DFT results

Formula  Space group  Case  Method  Calculated Eg^dir [eV]  measured
CaMg2AsBi  P3m1, no. 156  -  GGA-PBEsol  0.535  -
Hf2GeSiO8  I-4, no. 82  -  HSE06@PBE  6.538  -
CdI2-type magnesium bromide  P-3m1, no. 164  under biaxial strain of +1% in the (0001) plane, other dimensions fixed  DFT-LDA  3.526  unstrained MgBr2 (P-3m1): band gap 8.2 eV
Ga3AlSb4  R3m  -  DFT-LDA  0.220  -
ZnSnO3  R32  -  PBE0@PBE  3.778  ZnSnO3 (R-3): optical gap 3.7 eV (at an unstated temperature, by optical absorption)
HgSiO3  C2/m, no. 12  pressure: 6 GPa  HSE  1.987  -
Na2PtH6  Fm-3m, no. 225  biaxial ε∥ = +3%, (001) plane  GLLB-SC  6.636  -
Ga3AlN4  P3m1, no. 156  -  GW (G0W0 from PBE)  3.333  Ga3AlN4 (alloy, P63mc): band gap 3.95 eV (film, 106 nm, 300 K, spectroscopic ellipsometry)
cesium lead iodide dibromide  P4/mmm, no. 123  -  GW (G0W0 from PBE)  1.952  -
normal spinel magnesium aluminum oxide  -  under biaxial strain of -1.5% in the (001) plane, other dimensions fixed  HSE06@PBE  7.389  -
strontium hafnate  Pm-3m, no. 221  pressure: 20 GPa  rSCAN  4.667  SrHfO3 (Pnma): band gap 6.1 eV (film, spectroscopic ellipsometry)
KNaTe  Pnma, no. 62  -  HSE06@PBE  2.852  -
YSc2In3N6  Cm  -  DFT-LDA  1.415  -
B1 cadmium(II) sulfide  -  -  r²SCAN  2.313  CdS (P63mc): band gap 2.4 eV (bulk)
In2Ga3AsN4  P1  -  GGA-PBE  0.256  -
LuAl3O6  R3, no. 146  uniaxial strain ∥ [1-100]: +1.6%, transverse dimensions constant  r²SCAN  5.544  -